Calculated properties

compound & symmetry & case & functional & remark & result & experiment \\
\hline
TiPt$_3$Si$_4$ & #6 & - & LAK & - & density of states within about 0.2 eV of the Fermi energy 0.483 states/eV per atom & - \\
TaMoN$_2$ & #44 & - & r²SCAN & - & density of states within about 0.2 eV of the Fermi energy 0.341 states/eV per atom; ⟨v$_F$⟩ 5.029 10⁵ m/s & - \\
TaVN2 & Pmm2 & -3% uniaxial strain along [100] & PET-OMAD-S (machine-learned potential) & - & E$_{strain}$ 19.84 meV atom⁻¹; uniaxial stress (tension positive) -22.48 GPa & - \\
MgZn$_2$O$_3$ & #164 & (0001) in-plane biaxial strain of +4.5% & GGA-PBEsol & - & lowest ω$_{opt}$(Γ) (< 0 if imaginary) 106.9 cm⁻¹; mean high-frequency relative permittivity 4.737 & - \\
cuprite (Cu$_2$O) & - & (110) biaxial strain, ε$_∥$ = +2.4%, ε$_⊥$ = 0 & GGA-PBEsol & without LO-TO splitting & highest-frequency Γ mode without LO–TO splitting 605 cm⁻¹ & unstrained Cu2O (cuprite, Pn-3m): highest zone-centre phonon 605 cm⁻¹ (single crystal, infrared reflectance with Kramers-Kronig transformation) \\
Sc2InGaO6 & R3 & +3% uniaxial strain along [1-100] & r²SCAN & doubtful & hole eff. mass (directional harmonic avg.) 1.994 m₀ & - \\
Pd3IrPt2Ge3 & Pm & +1.5% biaxial strain in the (010) plane & GGA-PBEsol & doubtful & E$_{strain}$ 2.715 meV atom⁻¹ & - \\
TiO$_2$ & #154 & (0001) in-plane biaxial strain of -0.8% & GGA-PBEsol & - & atomic volume 19.6 Å3/atom & unstrained TiO2 (P42/mnm): volume 10.39 Å³/atom (diffraction) \\
AgCuAl$_2$ & #187 & (0001) in-plane biaxial strain of -1.5% & PET-MAD-S 1.6 (machine-learned potential) & - & lowest ω$_{opt}$(Γ) (< 0 if imaginary) 64.95 cm⁻¹ & - \\
AlNbO$_4$ & #65 & (010) biaxial strain, ε$_∥$ = +2.4%, ε$_⊥$ = 0 & GGA-PBE & - & computed bandgap energy 1.45 eV & - \\
Sr$_3$P$_4$ & #43 & - & GGA-PBEsol & - & atomic volume 25.2 Å3/atom & volume 25.90 Å³/atom (diffraction) \\
InAlPAs & #160 & - & GFN1-xTB (tight binding) & without LO-TO splitting & highest-frequency Γ mode without LO–TO splitting 386 cm⁻¹ & - \\
MgZnSSe & #160 & - & PET-OMAD-S (machine-learned potential) & - & bulk modulus B 58 GPa & - \\
IrO$_2$ & #136 & (110) in-plane biaxial strain of -1% & r²SCAN & - & computed bandgap energy 0.00 eV & unstrained IrO2 (rutile, P42/mnm): band gap 0 eV (metallic, no gap) \\
CuIn & #156 & - & GGA-PBEsol & - & density of states within about 0.2 eV of the Fermi energy 0.366 states/eV per atom; ⟨v$_F$⟩ 8.921 10⁵ m/s & - \\
BaPbZr$_2$O$_6$ & #38 & (001) in-plane biaxial strain of +3% & GGA-PBEsol & doubtful & hole eff. mass (directional harmonic avg.) 1.422 m₀ & - \\